| Formula | Space group | Case | experiment | Method | Remark | Ionization potential (IP) [eV] |
|---|---|---|---|---|---|---|
| (100) CdMgSe5Zn3 surface | Imm2 | 4.1 Å thick film | - | DFT (r2SCAN) | - | 6.0 |
| (001) BiF6Na surface | Fm-3m | 13.0 Å thick film | - | DFT-PBEsol | - | 9.9 |
| In2SSe | - | S_Se^0 in a sheet, 36-atom supercell | - | DFT (LDA) | doubtful | 6.5 |
| ε-GaTe | - | two-dimensional structure, number of layers: 1 | GaTe (C2/m): ionisation energy = 4.95 eV | optB86b-vdW | - | 5.4 |
| (110) chalcopyrite As2CdSn surface | I-42d | 8.6 Å thick film | - | SCAN | - | 5.1 |
| (11-20) MgO2Zn surface | R-3m | 8.9 Å thick film | - | HSE06@PBE | - | 6.2 |
| (010) As3Ga3In2P2 surface | Imm2 | 8.1 Å thick film | - | DFT (LDA) | - | 5.0 |
| (100) Ge5Si surface | Imm2 | 6.0 Å slab, dangling bonds saturated with H | - | DFT-PBEsol | - | 4.6 |
| (11-20) As3In4N surface | R3m | 10.2 Å thick film | - | DFT (r2SCAN) | - | 5.1 |
| CaZnO2 | R-3m | (11-20) surface, 8.0 Å film | - | DFT-PBEsol | - | 4.0 |
| (11-20) MgS5Zn4 surface | R3m | 7.8 Å thick film | - | DFT-PBE | - | 6.2 |
| O2Ti(B) | C2/m | (001) facet, 12.5 Å thick film | TiO2 (P42/mnm): ionisation energy = 7.36 eV (single crystal, (001) face, photoelectron spectroscopy) | DFT-PBE | - | 6.9 |